DFT results

| formula | space group | case | observed | theory | remark | result |
|---|---|---|---|---|---|---|
| C15 Au2Pb | - | +1.6% biaxial strain parallel to (001) | - | DFT-PBEsol | doubtful: the k-mesh, or the interpolation on it, may be too coarse | strain energy 3.965 meV atom⁻¹; average in-plane stress (tensile positive) 1.868 GPa |
| zinc-blende CdTe | F-43m | +1.2% uniaxial strain along [111] | unstrained CdTe (F-43m): band gap 1.44 eV (298 K) | DFT (LDA) | - | calculated minimum direct band gap 0.362 eV |
| cubic RbMnF3 | - | - | - | DFT-PBE | doubtful: it includes the strain energy of another functional's geometry | formation enthalpy -2.6 eV per atom |
| cubic perovskite NaSbO3 | - | - | NaSbO3 (brizziite, R-3): density 4.82 g/cm³ (specific gravity) | DFT-r2SCAN | - | density 5.390 g/cm³; mean nearest-neighbour distance 2.112 angstrom; length of lattice vector a 3.901 angstrom; shortest Na–X distance (X any atom) 2.759 angstrom |
| hexagonal Pt-Bi compound PtBi | P6_3/mmc | in the MnBi lattice | - | DFT (LDA) | - | density of states N(E) averaged over approximately E_F ± 0.2 eV 0.445 states/eV per atom; mean carrier speed at the Fermi energy 8.932 10⁵ m/s |
| ZrTi3O8 | P2 | at 5 GPa | - | AM05 | - | volume per atom 10 Å^3/atom |
| cubic CsCaH3 (cesium calcium hydride) | Pm-3m | - | - | r2SCAN+D4 | - | m_e* 0.47 m_0 |
| trigonal Hf-Nb compound Hf2Nb | P-3m1 | - | - | DFT-PBE | - | density of states N(E) averaged over approximately E_F ± 0.2 eV 0.966 states/eV per atom |
| ordered Mo0.5W0.5Te2 | - | freestanding sheet, -0.75% equibiaxial in-plane strain | - | Stillinger-Weber (force field) | - | lowest ω_opt(Γ) (< 0 if imaginary) 87.99 cm⁻¹ |
| rhombohedral ordered Ga1.5Al0.5O3 | R3 | ε_biax = +3% in the (0001) plane, all other strains zero | - | DFT-PBE | - | mean nearest-neighbour distance 1.972 angstrom; shortest center-to-vertex distance in the Ga coordination polyhedron 1.985 angstrom; maximum first-shell bond length around gallium 2.168 angstrom |
| tetragonal Pd-Cu-Ti compound PdCuTi4 | P4/mmm | in the PdCuAl4 lattice | - | vdW-DF | - | density of states N(E) averaged over approximately E_F ± 0.2 eV 1.667 states/eV per atom |
| tetragonal Li4PbSe2I2 | P4/mmm | - | - | LAK | - | calculated minimum direct band gap 1.363 eV |
| Mg2SnGeO6 | Cm | -1.5% biaxial strain in the (100) plane, other dimensions held | - | DFT-PBEsol | - | strain energy 5.519 meV atom⁻¹; average in-plane stress (tensile positive) -4.684 GPa |
| rhombohedral Ru-Co compound RuCo | R-3m | - | - | DFT-r2SCAN | not the ground state; doubtful: it includes the strain energy of another functional's geometry | formation enthalpy 0.3 eV per atom |
| monoclinic Ir2PtNiSi4 (iridium platinum nickel silicide) | Pm | +2.4% biaxial strain parallel to (100) | - | SevenNet-0 (machine-learned potential) | - | strain energy 10.93 meV atom⁻¹; average in-plane stress (tensile positive) 5.040 GPa |
| rhombohedral HfTa2WC4 (hafnium tantalum tungsten carbide) | R3m | - | - | DFT-r2SCAN | - | calculated electronic band gap 0.0 eV |
| tetragonal ordered CuGa0.5In0.5Se2 | I-4 | +1.2% biaxial strain parallel to (001) | - | DFT-PBEsol | - | volume per atom 23 Å^3/atom |
| orthorhombic AlB7P8 | Pmm2 | pressurized to 4 GPa | - | r2SCAN+D3(BJ) | - | length of lattice vector a 3.245 angstrom; unit cell dimension b 13.20 angstrom; unit-cell parameter c 5.715 angstrom; density 2.377 g/cm³; mean nearest-neighbour distance 1.866 angstrom; shortest center-to-vertex distance in the B coordination polyhedron 1.718 angstrom |
| tetragonal InYAl2N4 (indium yttrium aluminum nitride) | P-42m | - | - | rev-vdW-DF2 | - | elastic tensor component C13 123.5 GPa; elastic tensor component C33 212.0 GPa; elastic tensor component C44 61.16 GPa; Poisson's ratio (Voigt–Reuss–Hill average) 0.335; polycrystalline longitudinal sound velocity 6.780 km/s; polycrystalline transverse sound velocity 3.377 km/s |
| tetragonal InGa3Al2N6 (indium gallium aluminum nitride) | P-4m2 | ε_biax = +3% in the (001) plane, all other strains zero | - | DFT-PBE | without LO-TO splitting | highest Γ-point phonon frequency 692 cm⁻¹ |
| hexagonal KMgAs (potassium magnesium arsenide) | P6_3mc | - | - | HSE06@PBE | - | calculated minimum direct band gap 0.977 eV |
| NiTe (nickel telluride) | - | freestanding sheet, +1.2% equibiaxial in-plane strain | - | DFT (LDA) | - | vacuum work function 4.5 eV |
| tetragonal MgTiO3 (magnesium titanium oxide) | P4mm | pressurized to 2.5 GPa | MgTiO3 (R-3) at ambient pressure: volume 10.25 Å³/atom (diffraction) | DFT-PBEsol | - | volume per atom 12 Å^3/atom |
| monoclinic Sn2PbSi5 (tin lead silicide) | Pm | +3.6% biaxial strain parallel to (001) | - | DFT-PBE | - | volume per atom 28 Å^3/atom |
| cubic AlCl3 (aluminum chloride) | Pm-3m | - | - | PBE+D3(BJ) | - | average electronic part of the relative permittivity 3.515 |
| cubic Mg-Mn compound Mg3Mn | Pm-3m | - | - | DFT-PBEsol | - | net magnetization 0.9 Bohr magnetons per atom |
| monoclinic ordered Ga0.5Al0.5Sb0.375As0.625 | Pm | - | - | RPBE | doubtful: the gap is so narrow that the bands may be inverted | directional harmonic mean hole mass ⟨1/m_h*⟩⁻¹ 0.125 m_0 |
| trigonal ordered Ge0.5Si0.5O2 | P321 | -1% biaxial strain parallel to (0001) | - | DFT-r2SCAN | - | lattice strain perpendicular to the (0001) planes 0.293 % |
| trigonal TaWSSe3 | P3m1 | -3% strain along the [11-20] axis, no transverse cell relaxation | - | DFT (LDA) | - | density of states N(E) averaged over approximately E_F ± 0.2 eV 0.455 states/eV per atom |
| orthorhombic Ag2SO4 | Fddd | - | - | PBE+D3(BJ) | without LO-TO splitting | highest Γ-point phonon frequency 1020 cm⁻¹ |
| rock-salt ScN | Fm-3m | +3% biaxial strain parallel to (001) | ScN (Fm-3m): highest zone-centre phonon 340.7 cm⁻¹ (film, spectroscopic ellipsometry) | DFT-PBEsol | without LO-TO splitting | highest Γ-point phonon frequency 357 cm⁻¹ |
| 2H-SiC | - | pressurized to 10 GPa | - | DFT-PBEsol | - | ΔH relative to the zinc blende (B3) phase 2.20 meV atom⁻¹ |